Crystal & Symmetry & Functional & Remark & Volume [Å³/atom] & experiment \\
\hline
RhSb₃ & Im-3, cubic & r2SCAN, at 300 K with vibrations & - & 25.4 & volume 24.59 Å³/atom (diffraction) \\
helvite (Be₃Mn₄Si₃O₁₂S) & - & r2SCAN+U, at 300 K with vibrations & - & 12.5 & volume 12.14 Å³/atom (diffraction) \\
GdNi & Cmcm, orthorhombic & PET-OMat (a learned potential that was trained on PBE), at its own relaxed structure and not DFT's & - & 20.6 & volume 20.66 Å³/atom (diffraction) \\
Mg3Sb2 & P-3m1 & r²SCAN & - & 26.2 & volume 26.18 Å³/atom (diffraction) \\
TbN & Fm-3m, cubic & r2SCAN0 & - & 14.8 & volume 15.01 Å³/atom (diffraction) \\
orthorhombic CaSiN₂ & - & HSE06 & - & 12.0 & volume 12.11 Å³/atom (150 K, diffraction) \\
c-Zr₃N₄ & I-43d, cubic & r2SCAN0 & - & 11.0 & volume 10.94 Å³/atom (diffraction) \\
Rb & Im-3m, cubic & r2SCAN+D3 & - & 92.1 & volume 88.37 Å³/atom (77 K, diffraction) \\
Mo₂BC & Cmcm, orthorhombic & BEEF-vdW & - & 10.4 & - \\
K₃Cu₃Th₂S₇ & Cmcm, orthorhombic & revPBE & - & 25.2 & K3Cu3Th2S7 (Pbcn): volume 23.32 Å³/atom (273 K, diffraction) \\
monoclinic Li₂ZrO₃ & - & MACE-MPA-0 (a learned potential that was trained on PBE), at its own relaxed structure and not DFT's & - & 10.5 & - \\
scheelite-type PbWO₄ & - & HSE06+D3 & D3 may have made this false & 14.7 & volume 14.87 Å³/atom (1 K, diffraction) \\
wurtzite GaN & P6₃mc, hexagonal & PET-OMATPES (a learned potential that was trained on r2SCAN), at its own relaxed structure and not DFT's & - & 11.4 & volume 11.52 Å³/atom (diffraction) \\
La2MgTiO6 & P21/c & r2SCANh & - & 12.1 & volume 12.10 Å³/atom (diffraction) \\
CsBi4Te6 & C2/m & revPBE & it relaxed far from the starting structure & 41.0 & volume 36.49 Å³/atom (293 K, diffraction) \\
RhSn₂ & I4/mcm, tetragonal & BLYP & - & 21.8 & volume 19.25 Å³/atom (diffraction) \\